DFT results

| Compound | Space group | System | Theory | Remark | Result | observed |
|---|---|---|---|---|---|---|
| Sn1 Te8 Ti4 | F-43m | - | DFT-PBEsol | - | bulk modulus 47 GPa | - |
| corundum-type diindium trioxide(11-20) | R-3c | 5.5 Å thick layer | DFT (r2SCAN) | - | IP 6.71 eV | In2O3 (Ia-3): ionisation energy = 8.15 eV |
| TaNb2WSe8 | Imm2 | - | r²SCAN+D3(BJ) | doubtful: the cell's symmetry or starting geometry may have kept it from a lower structure | electronic density of states near the Fermi level (within about 0.4 eV) 0.566 states/eV per atom | - |
| Al1 Ga2 Mg3(010) | Ibam | 7.1 Å thick layer | DFT-PBEsol | - | work function Φ 3.62 eV | - |
| As1 N2 P1 V4(11-20) | P-6m2 | 4.5 Å thick layer | hybrid DFT (HSE06) | - | work function Φ 4.48 eV | - |
| α-ditantalum carbide | P-3m1 | Lu substituting for Ta, 1-in-18 replacement | hybrid DFT (HSE06) | - | substitution energy E_sub 1.57 eV | - |
| Bi1 In1 Mg2 | P4/mmm | P substituting for Bi, 1-in-8 replacement | rev-vdW-DF2 | - | electronic density of states near the Fermi level (within about 0.4 eV) 0.397 states/eV per atom | - |
| scandium orthovanadate(010) | P2/c | 10.4 Å thick layer | PET-OMat-S (machine-learned potential) | - | specific surface energy 0.44 J/m² | - |
| Cs1 Ir1 O4 Rb2 | I-4m2 | - | HISS | doubtful | theoretical width of the largest electronic gap close to EF 2.379 eV | - |
| wolframite-type MgMoO4 | P2/c | (010) surface, 11.4 Å film | WC | - | IP 6.62 eV | - |
| Mo1 S2 Te2 Zr1 | Cm | - | r²SCAN+rVV10 | - | electronic density of states near the Fermi level (within about 0.4 eV) 0.590 states/eV per atom | - |
| Al2 Co1 Cu1(110) | Fm-3m | 10.2 Å thick layer | DFT (r2SCAN) | - | specific surface energy 1.60 J/m² | - |
| MoAl5 | C2/c | Co substituting for Al (next to 9 Al and 3 Mo), 1 in 30 | PET-OMat-S (machine-learned potential) | - | substitution energy E_sub 0.25 eV | - |
| Ga2 In3 N8 Sc3 | C2/m | - | hybrid DFT (HSE06) | - | theoretical width of the largest electronic gap close to EF 2.466 eV; theoretical HOMO-LUMO gap 2.466 eV | - |
| S4 Sn3 Te4 V1 | P3m1 | P substituting for S (site 4 of 4), 1-in-12 replacement | PET-OMat-S (machine-learned potential) | doubtful: it includes the strain energy of another functional's geometry | substitution energy E_sub 1.45 eV | - |
| aluminate sodalite Cd4Al6O12Te | - | Pb substituting for Al, 1-in-12 replacement | DFT-PBEsol | doubtful: the moment doesn't fit the electron count, so bands are partly filled on this k-mesh | net μ_spin per cell 0.750 Bohr magnetons; maximum spin magnetic moment on a single atom 0.104 Bohr magnetons | - |
| Y7Pd2Se2 | Imm2 | - | r²SCAN+D3(BJ) | - | electronic density of states near the Fermi level (within about 0.4 eV) 0.824 states/eV per atom | - |
| As2 Hg1(11-20) | P-3m1 | 11.1 Å thick layer | DFT-PBEsol | doubtful | work function Φ 4.40 eV | - |
| TaNiSi | Pnma | (100) surface, 6.2 Å film | DFT-PBEsol | - | work function Φ 4.88 eV | - |
| Ga7 Te10 | R32 | Hg substituting for Ga (site 1 of 3), 1-in-14 replacement | DFT (r2SCAN) | - | lattice parameter a 14.62 Å; c-axis length 18.21 Å; mean dopant-site bond length (CN = 4) 2.804 Å; volume change per atom 1.413 % | - |
| Ca1 Ga5 Sc4(110) | P4/mmm | 7.1 Å thick layer | DFT-PBEsol | doubtful | electronic density of states near the Fermi level (within about 0.2 eV) 0.849 states/eV per atom | - |
| Cu1 La1 Rh1 Zn1(11-20) | R3m | 6.4 Å thick layer | hybrid DFT (HSE06) | doubtful: it includes the strain energy of another functional's geometry | specific surface energy 1.10 J/m² | - |
| In1 O6 Y3 | R-3 | Ti substituting for Y, 1-in-12 replacement | hybrid DFT (HSE06) | - | theoretical width of the largest electronic gap close to EF 2.772 eV; theoretical HOMO-LUMO gap 2.423 eV; net μ_spin per cell 1 Bohr magnetons; maximum spin magnetic moment on a single atom 0.758 Bohr magnetons | Y1.5In0.5O3 (alloy, Ia-3): band gap = 4.7 eV (film, UV-vis transmission) |
| Au1 Mo1 Zr2(110) | P4/mmm | 9.6 Å thick layer | DFT-PBEsol | - | electronic density of states near the Fermi level (within about 0.2 eV) 0.937 states/eV per atom | - |
| Bi3 Ga1 S3 Se1 Te2 | Pm | - | DFT (LDA) | doubtful: it includes the strain energy of another functional's geometry | mixing enthalpy with respect to Pm Bi3GaS3Te3 and Pm Bi3GaS3Se3 -0.678 meV/atom | - |
| Al3 Pt1 Ru2 | Cmmm | Cd substituting for Al (14-fold site), 1-in-12 replacement | DFT-PBEsol | - | substitution energy E_sub 2.77 eV | - |
| CoNi2Cu5 | R3m | (11-20) surface, 5.0 Å film | DFT (r2SCAN) | - | magnetization M 0.41 μB/atom | - |
| S8 Se2 Sn5 | C2/m | - | PET-MAD-S 1.6+D3(BJ) (machine-learned potential) | - | Voigt–Reuss–Hill shear modulus 20.90 GPa; Hill-averaged Young's modulus 52.90 GPa; νH 0.265 | - |
| BaPd2InAl | P4/nmm | (100) surface, 4.6 Å film | mBEEF | doubtful: it includes the strain energy of another functional's geometry | specific surface energy 0.67 J/m² | - |
| Ge2 Si2 Ta1 Ti3 | Pmm2 | neutral Ta on the Ge site (site 1 of 2), cell size N_atoms = 32 | vdW-DF2 | - | electronic density of states near the Fermi level (within about 0.4 eV) 0.657 states/eV per atom | - |
| Al2 Ta3(100) | P4/mbm | 17.3 Å thick layer | MGGAC | - | work function Φ 4.41 eV | - |
| MgRhSi2 | Cmcm | (010) surface, 4.5 Å film | DFT (r2SCAN) | - | specific surface energy 1.34 J/m² | - |